Calculations on intermetallic Sc4Mg3Ag3 (Amm2) with DFT-r2SCAN yield a mean atomic volume of 22 A^3/atom. With DFT-r2SCAN, we obtain for iron silicide (Fe8Si) (R-3) a mean atomic volume of 12 A^3/atom. With DFT-r2SCAN, we obtain for Rb3KAl4F16 (P-4) a mean atomic volume of 17 A^3/atom. Calculations on FeIn2SiSe6 (P-1) with r2SCAN+rVV10 yield a mean atomic volume of 24 A^3/atom. With DFT-r2SCAN, we obtain for intermetallic MgMn2ZnSn2 (P4mm) a mean atomic volume of 20 A^3/atom. Calculations on iron titanium silicide (Fe2TiSi) (Fm-3m) with DFT-r2SCAN yield a mean atomic volume of 11 A^3/atom. Calculations on intermetallic V2RuAg (P4/nmm) with DFT-r2SCAN yield a mean atomic volume of 14 A^3/atom. With r2SCAN+U, we obtain for titanium(III) oxide (Ti2O3) (I4_1/amd) a mean atomic volume of 11 A^3/atom. In experiments on Ti2O3 (R-3c), the volume is 10.53 Å³/atom (diffraction).